[HSE03+SOC] Ta2MoN3 (P-62c): average volume per atom = 11 Å³/atom
[PBEsol] cubic intermetallic NbRu2Cu (No. 225) (remark: without LO-TO splitting): highest optical phonon frequency at Γ = 199 1/cm
[SCAN+rVV10] tetragonal scandium zirconium vanadium antimonide ScZrV2Sb2 (No. 107): DOS within ~0.2 eV of E_F = 0.488 states/eV per atom
[r2SCAN] hexagonal GeSi2W6 (No. 189), with the lattice vectors of Ti6GeSi2: DOS within ~0.2 eV of E_F = 0.582 states/eV per atom
[rMS-RPBEl] tetragonal BeGeSb2 (No. 122): formation energy = 0.0 eV/atom
[SevenNet-0 (machine-learned potential)] orthorhombic intermetallic NbAu (No. 51): frequency of the lowest Γ-point optical mode (negative values denote imaginary frequencies) = 44.97 1/cm
[optB86b-vdW] trigonal Hf2SSe7Ti2 (No. 156): formation energy = -1.3 eV/atom
[PBEsol] tetragonal barium gallium oxide Ba3Ga2O6 (No. 139): effective mass of electrons = 0.34 m_0
[HSE06] hexagonal intermetallic ScZr3 (No. 187), with the lattice vectors of YZr3: DOS within ~0.2 eV of E_F = 0.778 states/eV per atom, ⟨v_F⟩ = 3.088 10⁵ m/s
[PET-OMat-S (machine-learned potential)] trigonal AsIn6P3Sb2 (No. 156) (remark: without LO-TO splitting): highest optical phonon frequency at Γ = 295 1/cm
[SevenNet-l3i5 (machine-learned potential)] hexagonal hafnium tungsten ruthenium carbide HfWRuC (No. 187) (remark: without LO-TO splitting): highest optical phonon frequency at Γ = 660 1/cm
[SevenNet-0 (machine-learned potential)] monoclinic CPTa4 (No. 12) (remark: doubtful: it relaxed to a cell whose proportions differ from the given one's by over 8%): frequency of the lowest Γ-point optical mode (negative values denote imaginary frequencies) = 51.23 1/cm
[r2SCAN] tetragonal AlBN2 (No. 115), P = 6 GPa: average volume per atom = 8 Å³/atom
[r2SCANh] orthorhombic ordered In0.75Ga0.25As (No. 38): computed smallest direct gap = 0.529 eV; vs expt.: In0.75Ga0.25As (alloy, F-43m): band gap 0.57 eV (13 K, photoluminescence)
[PET-MAD-S 1.6+D3(BJ) (machine-learned potential)] GaAlP2 (P21/m): average volume per atom = 20 Å³/atom
[PBEsol] trigonal BaLi2MgO8V2 (No. 147): computed bandgap energy = 3.9 eV